Simulation summary

[PBEsol] hexagonal Pb3Sn3P8 (P-6, #174), under 1 GPa: theoretical density = 6.903 g/cm3, mean nearest-neighbor separation = 2.620 angstrom, mean distance between the lead site and the 4 closest atoms = 3.103 angstrom
[PBE+U] orthorhombic Fe2Tl2Ge2O7 (Ama2, #40): cell length a = 14.69 angstrom, unit-cell parameter b = 10.64 angstrom, cell parameter along the c axis = 5.434 angstrom
[r2SCAN] Ga4C (R-3m), +0.5% biaxial strain in the (0001) plane: relative change in the (0001) interplanar spacing = -0.231 %
[PBEsol] monoclinic MgSnGe2N4 (Cm, #8), ε_biax = +2.4% in the (001) plane: mean atomic volume = 13.8 Å³/atom
[PBE] rhombohedral Mn2CO (R-3m, #166): electronic density of states near the Fermi level (within about 0.2 eV) = 0.373 states/eV per atom, mean magnitude of the group velocity on the Fermi surface = 3.720 10⁵ m/s, spin polarization P close to the Fermi level = -30.80 %, highest spin moment of any atom = 2.948 μ_B
[PBEsol] cubic BaF2 (Fm-3m): mean atomic volume = 19.5 Å³/atom [experiment: volume = 19.86 Å³/atom (diffraction)]
[PBE] monoclinic Zn2Mg3O5 (C2/m, #12), +3% strain along [001], no Poisson relaxation (remark: doubtful): hole eff. mass (directional harmonic avg.) = 0.993 mₑ
[PW91] beta-Sn (I41/amd, #141), ε_biax = -2% in the (001) plane: electronic density of states near the Fermi level (within about 0.2 eV) = 0.477 states/eV per atom, mean magnitude of the group velocity on the Fermi surface = 12.49 10⁵ m/s, elastic strain energy = 8.345 meV atom⁻¹, mean biaxial stress (tension positive) = -2.536 GPa
[PBE] K2NaScF6 (P4/mmm) (remark: doubtful): CBM effective mass = 4.38 mₑ
[LDA] monoclinic Pb6Sn2Se5Te3 (Pm, #6) (remark: doubtful: the gap is so narrow that the bands may be inverted): CBM effective mass = 0.12 mₑ
[PBEsol] tetragonal Zr4Hf3C2N5 (I4mm, #107), ε_biax = -0.8% in the (001) plane: relative change in the (001) interplanar spacing = 0.346 %
[PBEsol] orthorhombic Pd3TaTi2Ge3 (Amm2, #38), ε_biax = -1.5% in the (100) plane: electronic density of states near the Fermi level (within about 0.2 eV) = 0.502 states/eV per atom
[PBEsol] Co3S4 (Fd-3m): electronic density of states near the Fermi level (within about 0.4 eV) = 0.596 states/eV per atom
[LDA] trigonal V6PN2 (P-31c, #163): mean atomic volume = 11.2 Å³/atom
[PBEsol] monoclinic AlGaSe3 (Cm, #8): formation energy per atom = -0.62 eV per atom
[optB88-vdW] cubic perovskite ZrBaO3, +1.5% shear deformation between [001] and [110]: CBM effective mass = 0.51 mₑ